| Crystal | Symmetry | Case | Functional | Remark | Result | expt. |
|---|---|---|---|---|---|---|
| Sc15Os5C19 | P2/m, no. 10 | - | r2SCAN+rVV10 | - | theoretical VBM–CBM gap 0.00 eV | - |
| BiScGaO4 | R-3m, no. 166 | - | r²SCAN | - | difference in reflectivity between polarization directions at a wavelength of 633 nm 9 points; ⟨ε2^inter⟩ (λ = 800–2500 nm) 0.0; ⟨σ_abs⟩/V over the 700–1350 nm band for a small sphere in H₂O 22.6 μm² per μm³; ⟨σ_abs⟩/V over the 400–700 nm band for a small sphere in H₂O 9.3 μm² per μm³ | - |
| Hf5VC6 | C2/m | - | linear response in r2SCAN | - | λe-ph 0.69 | - |
| lanthanum tantalate (LaTaO4) | Cmc21, no. 36 | - | r²SCAN | - | G 72 GPa; elastic modulus 184 GPa | - |
| Fe3CoSi4 | P31, no. 144 | - | r²SCAN | - | calculated density 6.51 g/cm^3; formation energy with respect to competing phases 2 meV atom⁻¹; cohesive energy per atom 5.01 eV/atom; D(EF) 0.16 per eV per atom | - |
| thallium(I) fluoride (TlF) | P4/nmm, no. 129 | - | r2SCAN+rVV10 | - | calculated density 9.07 g/cm^3; formation energy with respect to competing phases -239 meV atom⁻¹; cohesive energy per atom 3.48 eV/atom | TlF (Pbcm): density 8.36 g/cm³ (293 K), cohesive energy 582 kJ/mol (heats of formation) |
| CaFe2Co2 | I4/mmm, no. 139 | (105) facet | r²SCAN | perhaps lowered by a distortion | γ_surf 1.42 J/m2 | - |
| KTlSe | P3m1, no. 156 | - | r2SCAN+rVV10 | - | net magnetic moment μ 0.00 μ_B/atom | - |
| chalcopyrite ZnGeAs2 | I-42d | - | evGW0 from r2SCAN | - | evGW0 direct band gap 1.11 eV | band gap 1.15 eV |
| Li2B | R3m, no. 160 | - | r2SCAN+rVV10 | - | average volume per atom 14.5 Å³ per atom | - |
| ordered CsHg0.75Zn0.25In0.5Al0.5Te3 | C2/c, no. 15 | - | r²SCAN | - | E_form -0.75 eV/atom | - |
| aluminum monosulfide (AlS) | Pnma, no. 62 | - | r²SCAN | - | G 21 GPa; elastic modulus 49 GPa | - |